compound; symmetry; system; expt.; theory; remark; calculated band gap [eV]
CuBSe2; Pna21; -; -; N12-SX; -; 2.7
LaRhIn2(001) surface; Cmcm; 4.0 Å thick; -; HISS; -; 0.0
CrCo5(010) surface; Cm; 3.7 Å thick; -; vdW-DF2; doubtful; 0.0
CsHSe; P21/m; (100) surface, 9.5 Å film; -; HSE06; -; 3.5
Zr3IrNi2Zn3; P-62m; -; -; PBEsol+DMFT; -; 0.0
GdCu2In(110) surface; Fm-3m; 9.3 Å thick; -; PBEsol+SOC; -; 0.0
Zn7S3Te2Se2; Imm2; -; -; vdW-DF3-opt2; -; 0.5
Y8RuCu2; C2/m; -; -; PBEsol; -; 0.0
AuCuIn; -; thin (001)-oriented layer, ~14 Å thick, indexed on the ordered crystal's axes, outermost In replaced by Pd; -; r2SCAN; -; 0.0
TiSe2; P-3c1; -; TiSe2 (P-3c1): band gap = 0.09 eV (film, 3 layers, 10 K, ARPES); HSE06+D3(BJ); doubtful: the result may owe much to the strain of another method's geometry; 0.0
Zr2TiNi; P4mm; -; -; r2SCAN; -; 0.0
MoRu3Si2; -; thin (110)-oriented layer, ~8 Å thick, indexed on the ordered crystal's axes, outermost Ru replaced by Ni; -; HSE06; -; 0.0
Sc2NiIn2Sn4(100) surface; Cmmm; 8.5 Å thick; -; LDA; -; 0.0
InYZn; P-62m; -; -; PBEsol; -; 0.0
KSrSb; P63/mmc; (10-10) surface, 10.0 Å film; -; r2SCAN; -; 0.0
Pd4Si; -; thin (101)-oriented layer, thickness ~9 Å, Au replacing the outermost Pd atoms; -; HSE06; -; 0.0